Computed values

Calculations on Si4CSn3 (Pm) (+0.8% uniaxial strain along [100]) with LDA yield a DOS near E_F (about ±0.2 eV) of 0.219 states/eV per atom. Calculations on PbSnTe2 (P4/mmm) (+1.5% uniaxial strain along [100], other dimensions held) with vdW-DF (remark: without LO-TO splitting) yield a top zone-centre optical mode of 80 cm⁻¹. In the lab, unstrained Pb0.5Sn0.5Te (alloy, cubic rocksalt, Fm-3m) shows a highest zone-centre phonon of 41.13 cm⁻¹ (300 K, inelastic neutron scattering). Calculations on Fe2CoPd (Pmmm) (-1% biaxial strain in the (010) plane) with PBEsol yield a DOS near E_F (about ±0.4 eV) of 0.797 states/eV per atom, a spin polarization near the Fermi level of -57.80 %, a maximum local spin moment of 2.787 μB, a strain energy of 1.223 meV per atom and an average in-plane stress (tensile positive) of -1.798 GPa. Calculations on NbLiO3 (Amm2) with PBE yield a volume per atom of 12.7 Å³ per atom. As measured, NbLiO3 (R3c) has a volume of 10.63 Å³/atom (293 K, diffraction). Calculations on TiV2HfSi8 (Cm) ((001)-plane biaxial strain: +0.5%) with MACE-MPA-0 (machine-learned potential) yield a strain energy of 0.479 meV per atom and an average in-plane stress (tensile positive) of 1.066 GPa. Calculations on pyrite-type SnO2 (Pa-3) with MACE-MPA-0 (machine-learned potential) yield a volume per atom of 11.4 Å³ per atom. As measured, SnO2 (P42/mnm) has a volume of 11.91 Å³/atom (diffraction). Calculations on AlGa2In3Sb6 (P3m1) with PBEsol yield a calculated density of 5.445 g/cm³, a mean nearest-neighbour distance of 2.715 Å, a unit-cell parameter a of 4.451 Å, a lattice parameter c of 22.07 Å and a mean bond length between the Sb site and its 4 nearest neighbours of 2.738 Å. With r2SCAN+D3(BJ)-ATM, we obtain for Ga6PAs3Sb2 (Cm) (cell parameters taken from In6PAs3Sb2) a DOS near E_F (about ±0.4 eV) of 0.382 states/eV per atom. With AM05, we obtain for WHfO5 (Pm) (under +1.2% shear between [010] and [001]) a theoretical lowest direct band-gap energy E_dir of 1.798 eV. With PET-OMat-S (machine-learned potential), we obtain for MoWHfC2 (R3m) (remark: without LO-TO splitting) a top zone-centre optical mode of 617 cm⁻¹. With SevenNet-l3i5 (machine-learned potential), we obtain for LiBS2 (P3m1) a softest optical mode frequency at q = 0 (negative if unstable) of 138.0 cm⁻¹. Calculations on ZrWC (P3m1) with PBEsol yield a c13 of 136.5 GPa, a c33 of 423.4 GPa, a c44 of 56.14 GPa, a Poisson's ratio from the Hill-averaged bulk and shear moduli of 0.366, a polycrystalline longitudinal sound velocity of 5.342 km s⁻¹ and a transverse elastic wave velocity in the polycrystal of 2.454 km s⁻¹. With PBE+D3(BJ), we obtain for α-PbO ((001)-plane biaxial strain: -1.5%) a strain energy of 3.258 meV per atom and an average in-plane stress (tensile positive) of -1.719 GPa. Calculations on ordered Sn0.75Si0.25O2 (P3m1) with rigid-ion Morse (force field) (remark: without LO-TO splitting) yield a top zone-centre optical mode of 1004 cm⁻¹. Calculations on BaHF (F-43m) with PET-OMat-S (machine-learned potential) yield a softest optical mode frequency at q = 0 (negative if unstable) of 174.3 cm⁻¹. With HSE06, we obtain for CrHfN2 (P-3m1) a theoretical band gap of 0.00 eV. Calculations on Na2PO8Cl (P3) (-3% [0001] uniaxial strain) with PBEsol yield a theoretical band gap of 0.00 eV. With r2SCAN, we obtain for AlN (F-43m) (+1% uniaxial strain along [001]) a softest optical mode frequency at q = 0 (negative if unstable) of 658.0 cm⁻¹, a mean electronic dielectric constant ε_∞ of 4.262, an orientationally averaged refractive index in the long-wavelength limit of 2.064 and a Δn (n_e − n_o) of -0.001. As measured, unstrained AlN (P63mc) has a refractive index of 2.15 (at 413.3 nm). As measured, unstrained AlN (zinc blende, F-43m) has an electronic permittivity of 4.2. Calculations on ordered In0.8Al0.2As (Cm) (+1.5% [010] uniaxial strain) with PBEsol yield a longest In bond length in the first coordination shell of 2.646 Å and an average strain perpendicular to the loading direction of -0.426 %. Calculations on LaMn2NiIn6 (Pmmn) with PBE yield a total magnetic moment per atom of 0.00 μB per atom. With rigid-ion Morse (force field), we obtain for MgSiO3 (Pbcn) ((001)-plane biaxial strain: +2.4%) a volume per atom of 11.5 Å³ per atom. In experiments on unstrained MgSiO3 (Pbcn), the volume is 10.76 Å³/atom (298 K, diffraction). Calculations on SnSrBr4 (P4/nmm) (external pressure of 3 GPa) with optB88-vdW yield a theoretical band gap of 1.99 eV. With PET-OMat-S (machine-learned potential), we obtain for Gd2AgGe2 (P4/mbm) a softest optical mode frequency at q = 0 (negative if unstable) of 41.60 cm⁻¹. With PBE, we obtain for ordered Hf0.5Ti0.5Si (Cmmm) a unit-cell parameter a of 3.779 Å, a unit-cell parameter b of 4.526 Å, a lattice parameter c of 7.585 Å, a calculated density of 7.233 g/cm³ and a mean nearest-neighbour distance of 2.643 Å.